1. strontium palladium zinc silicide Sr2Pd3ZnSi4 in C222, Si-site Pb (site 3 of 3), 1 out of 12: DFT-PBEsol density of states N(E) averaged over approximately EF ± 0.4 eV 0.400 states/eV per atom
2. RuCu6Ni2 intermetallic in Immm: DFT-PBEsol magnetic moment per atom 0.16 Bohr magnetons per atom
3. Cs2AgCl7 in I4/mmm: DFT-PBEsol E_form -1.06 eV atom⁻¹
4. Mn2CaNAs in Cmcm, neutral N vacancy defect, 30-atom simulation cell, with respect to the elemental phases: DFT-PBEsol formation energy E_f 3.44 eV
5. U2PN2 in P-3m1: DFT-PBEsol density of states N(E) averaged over approximately EF ± 0.2 eV 1.747 states/eV per atom, spin polarization near EF 37.92 %, maximum local spin moment 0.505 Bohr magnetons [expt.: ordered moment 1.7 μB (for U, 4 K, neutron diffraction)]
6. Mg3Y4Bi in R-3m, (11-20) surface, 10.6 Å film: HSE12s computed bandgap energy 0.00 eV
7. zirconium germanide Zr5Ge4 in P63/mcm, Zr-site Nb (8-fold site), 1 out of 20: DFT-r2SCAN a-axis length 8.313 Å, c 5.692 Å, mean dopant–neighbour distance over the 8 closest atoms 2.882 Å, volumetric strain based on volume per atom -0.791 %
8. GaAl6BN8 in F-43m, neutral B-on-N antisite (next to 1 B), 32-atom cell: DFT-r2SCAN M_tot per cell 1.999 Bohr magnetons, maximum local spin moment 0.617 Bohr magnetons
9. BiGaSe3 in P21/m, (010) surface, 11.7 Å film: DFT-PBEsol VBM depth below vacuum 5.42 eV
10. (100) TiGeO4 surface in I-4m2, 7.4 Å thick: rigid-ion Morse (force field) surface energy per unit area 1.68 J m-2
11. ordered MoSe1.5Te0.25S0.25 in P1: r2SCAN+SOC density of states N(E) averaged over approximately EF ± 0.4 eV 0.252 states/eV per atom
12. hafnium molybdenum antimonide HfMoSb4 in Cm, (010) facet, 3.6 Å thick: PET-MAD-S 1.6 (machine-learned potential) surface energy per unit area 1.00 J m-2